Simulation summary

FeCo2Pt3Ni2 (space group P4mm), (110) surface, 9.4 Å film by EAM (force field) => surface energy γ 2.37 J m⁻²
Sc2HfFe9 (space group R-3m), neutral missing Fe atom (site 2 of 3), 36 atoms per supercell, pure elements as reference by MACE-MPA-0 (machine-learned potential) => formation energy 1.59 eV
KIBr (space group C2/m) by WC => Γ-point frequency of the computational cell's topmost phonon branch 183.8 cm-1
ZrSn3Se8 (space group P2/m), Bi-for-Se substitution (site 1 of 3), site fraction 1/16 by DFT-LDA (remark: doubtful: it includes the strain energy of another functional's geometry) => substitutional energy 0.77 eV
VCrIr6 (space group P-6m2), neutral missing Ir atom (site 1 of 2), 24 atoms per supercell, pure elements as reference by optB86b-vdW (remark: doubtful: it includes the strain energy of another functional's geometry) => formation energy 2.73 eV
TlAsTe2 (space group R3m), neutral missing Te atom (site 2 of 2), 28 atoms per supercell, pure elements as reference by r²SCAN+SOC (remark: doubtful: it includes the strain energy of another functional's geometry) => formation energy 1.61 eV
YCuS2 (space group P3m1), (11-20) surface, 5.8 Å film by r2SCAN meta-GGA => surface energy γ 0.80 J m⁻²
Ag2GeS2Te (space group Imm2) by SevenNet-0 (machine-learned potential) (remark: without LO-TO splitting) => top zone-centre optical mode 348 cm-1
RhPtPd4, (001) film, slab thickness of about 13 Å, indexed in the ordered cell, Pd atoms nearest the surface replaced with Ni by DFT (PBEsol) => magnetization M 0.52 μB/atom
Ni3Cu7(110) surface (space group C2/m), 10.2 Å thick layer by r2SCAN meta-GGA => DOS within ~0.2 eV of EF 0.701 states/eV per atom
Y3Zn2Ag (space group P-3m1) by DFT (PBEsol) => V/N 22.2 Å³/atom
Pt4Au5(110) surface (space group I4/mmm), 18.1 Å thick layer by AM05 => DOS within ~0.2 eV of EF 0.818 states/eV per atom
Nb3WMo2, (010) film, ~8 Å thick ({100} of the parent tetragonal lattice), outermost Mo replaced by Re by HSE06 hybrid DFT => theoretical E_gap 0.00 eV
full-Heusler MnCo2Al(110) surface, 6.0 Å thick layer by BEEF-vdW (remark: doubtful: it includes the strain energy of another functional's geometry) => surface energy γ 2.45 J m⁻²
Ca3SiO5 (space group P63mc), Ge-for-Si substitution, site fraction 1/4 by DFT (PBEsol) => theoretical largest gap near EF 2.670 eV, theoretical HOMO-LUMO energy gap ΔEHL 2.670 eV
MgCd3S2Se2(11-20) surface (space group R3m), 4.2 Å thick layer by AM05 => valence band maximum below the vacuum level 5.91 eV
TiMoSiGe (space group Pmm2), Al-for-Ge substitution, site fraction 1/8 by DFT (PBEsol) => DOS within ~0.4 eV of EF 0.611 states/eV per atom
CrMoRu6Al4 (space group Amm2) by r²SCAN+rVV10 (remark: doubtful: it includes the strain energy of another functional's geometry) => excess enthalpy over a mechanical mixture of Cmmm CrRu3Al2 and Cmmm MoRu3Al2 -22.49 meV atom⁻¹
MgGa (space group P-1) by PET-OMat-S (machine-learned potential) => V/N 19.7 Å³/atom [measured: MgGa (I41/a): volume = 19.16 Å³/atom (diffraction)]
Pt2SnBi (space group Pmmn), (001) surface, 14.8 Å film by r2SCAN meta-GGA (remark: doubtful) => DOS within ~0.2 eV of EF 0.431 states/eV per atom
YRu6P4 (space group P-6m2), neutral missing Ru atom (12-fold site), supercell size: 33 atoms by MS-PBEl (remark: doubtful: the average over energy may be far from the value at the Fermi level itself, and can even change the other way) => DOS within ~0.4 eV of EF 0.464 states/eV per atom
ordered Hg0.5Zn0.5S (space group I-42d) by DFT (PBEsol) => V/N 22.1 Å³/atom
CoPd2(001) surface (space group I4/mmm), 5.5 Å thick layer by HSE06 hybrid DFT => magnetization M 0.98 μB/atom
V2MoSe6 (space group P-1), W substituting for Mo, 1 in 4 by HSE06+D3(BJ) => substitutional energy 0.40 eV